First-principles data

[PBE] GeSiO4 (space group I-4), Ga substituting for Si, under +2.25% of biaxial strain in the (001) plane, 1 in 4: lattice parameter a = 5.161 angstrom, cell parameter along the c axis = 7.618 angstrom, mean distance between the dopant and its 4 nearest neighbours = 1.842 angstrom, relative variation of the volume per atom = 3.014 %
[PBE] In3Ga2P3As2 (space group Cm): lattice parameter a = 7.193 angstrom, b = 4.153 angstrom, cell parameter along the c axis = 17.17 angstrom
[PBE] LuYIr6BC3 (space group P-6m2, hexagonal): volume per atom = 13.2 Å3/atom
[r2SCAN] FeTi2S2Se2 (space group C2/m, monoclinic): formation energy from the elements = -1.10 eV/atom
[PBEsol] RuCo (space group R-3m), (11-20) surface, 6.5 Å film (remark: not the ground state): D(E) averaged from about 0.2 eV below to about 0.2 eV above EF = 1.438 states/eV per atom, electron spin polarization in an energy window around EF = -17.12 %, maximum local spin moment = 1.511 Bohr magnetons
[LDA] VTaC2 (space group P4/mmm, tetragonal), (110)-oriented surface, 6.5 Å film: computed energy band gap = 0.00 eV
[r2SCAN] RbPb2I5 (space group I4/mcm, tetragonal), selenium incorporated on the iodine sublattice (Se_I) (4-fold site), 10% Se: cell spin magnetic moment = 1 Bohr magnetons, maximum local spin moment = 0.483 Bohr magnetons
[vdW-DF-cx] YCBr (space group C2/m, monoclinic), neutral bromine on the carbon site (Br_C), 24-atom cell, from the pure elements (remark: doubtful: it includes the strain energy of another functional's geometry): formation energy = 2.04 eV
[LDA] ScCu2InO4 (space group C2/m), (010) surface, 6.4 Å film: conduction band minimum below the vacuum level = 3.94 eV
[SCAN] BaPbSr2Hf4O12 (space group P4/mmm, tetragonal) (remark: doubtful): electron band mass = 0.84 m0
[PET-OMAD-S (machine-learned potential)] GaAl6PAs6 (space group Imm2, orthorhombic), neutral interstitial gallium (Ga_i), 28-atom cell, from the pure elements: formation energy = 2.27 eV
[PBEsol] TiNbInC (space group P-6m2), (11-20) surface, 6.3 Å film: D(E) averaged from about 0.2 eV below to about 0.2 eV above EF = 0.614 states/eV per atom
[SevenNet-l3i5 (machine-learned potential)] β-TaNO, (001)-oriented surface, 10.1 Å film: surface formation energy = 1.52 J/m2
[PBEsol+D3(BJ)] sphalerite zinc selenide, (110)-oriented surface, 18.3 Å film: computed direct band gap = 1.429 eV [experiment: bulk ZnSe (F-43m): band gap 2.58 eV (298 K)]
[PBE] zincblende silicon carbide: bulk modulus = 214 GPa [experiment: bulk modulus 225 GPa (cubic)]
[PBEsol] ordered W0.375Mo0.625 (space group Pmmm, orthorhombic), neutral tungsten vacancy (V_W) (next to 6 Mo and 2 W), 32-atom cell: D(E) averaged from about 0.4 eV below to about 0.4 eV above EF = 0.589 states/eV per atom
[r2SCAN] Cd3SeS2 (space group Cmc21), (110) surface, 12.6 Å film: ⟨dNN⟩ = 2.531 angstrom, film thickness (nucleus to nucleus) = 10.97 angstrom, shortest nearest-neighbor distance = 2.463 angstrom
[PET-OMat-S+D3(BJ) (machine-learned potential)] cotunnite-type calcium hydride (space group Pnma, orthorhombic), (100)-oriented surface, 11.8 Å film: surface formation energy = 0.79 J/m2
[r2SCAN] Sn2SiGe3 (space group P3m1), (11-20) surface, 6.3 Å film, hydrogen-capped: conduction band minimum below the vacuum level = 3.33 eV
[HSE06@PBE] alpha-quartz SiO2 (space group P3221), (0001) surface, 9.1 Å film: conduction band minimum below the vacuum level = 4.12 eV [experiment: SiO2 (phase not stated): electron affinity 0.9 eV]
[HSE06] ordered Al0.5Ga0.5B2N3 (space group Pm, monoclinic): computed largest spacing between adjacent energy levels near the Fermi level = 4.135 eV, computed ε(lowest unoccupied) − ε(highest occupied) = 4.135 eV
[PBE] ordered Cd0.5Zn0.5Sn0.5Ge0.5O3 (space group R3, rhombohedral), neutral germanium vacancy (V_Ge), 40-atom cell, from the pure elements: formation energy = 9.30 eV
[vdW-DF-cx] In2NAs (space group R3m, rhombohedral), neutral arsenic vacancy (V_As), 28-atom cell: D(E) averaged from about 0.4 eV below to about 0.4 eV above EF = 0.140 states/eV per atom
[r2SCAN] Zr2AsP3S12 (space group Pm, monoclinic): highest Γ-point phonon frequency of the simulation cell = 633.1 1/cm, mixing energy relative to ZrP2S6 and ZrAs2S6 in the P42/m structure = 0.746 meV per atom
[PBE+D3(BJ)] Bi2Te3 (space group R-3m), sheet, 3 layers: computed direct band gap = 0.468 eV [experiment: bulk Bi2Te3 (R-3m): smallest direct gap 0.18 eV]
[PBE] Hf2TiC3 (space group Immm, orthorhombic), (001)-oriented surface, 14.3 Å film: D(E) averaged from about 0.2 eV below to about 0.2 eV above EF = 0.270 states/eV per atom
[LDA] 1T-platinum diselenide (space group P-3m1, trigonal): D(E) averaged from about 0.2 eV below to about 0.2 eV above EF = 0.252 states/eV per atom, average band velocity magnitude at EF = 4.813 10⁵ m/s
[PBEsol+D3(BJ)] SnGeO4 (space group P2): computed energy band gap = 2.16 eV
[r2SCAN] vacancy-ordered double perovskite cesium platinum iodide: volumetric mass density = 5.245 g/cm³, ⟨dNN⟩ = 3.010 angstrom, lattice parameter a = 11.57 angstrom, mean Cs–neighbor distance (12 nearest neighbors) = 4.094 angstrom [experiment: a = 11.361 Å (diffraction)]
[PBEsol] PbSi3C4 (space group P3m1, trigonal), (11-20)-oriented surface, 6.5 Å film: ⟨dNN⟩ = 1.819 angstrom, film thickness (nucleus to nucleus) = 6.669 angstrom, shortest nearest-neighbor distance = 1.414 angstrom
[rVV10] fluorite CdF2 (space group Fm-3m), (111) surface, 12.5 Å film: VBM depth below vacuum = 8.36 eV [experiment: CdF2 (Fm-3m): ionisation energy 11.7 eV (photoemission threshold, Ar-sputtered and annealed surface, UPS)]
[PBE] scandium aluminate (ScAlO3) (space group C2/m, monoclinic), (001)-oriented surface, 6.4 Å film: surface formation energy = 0.86 J/m2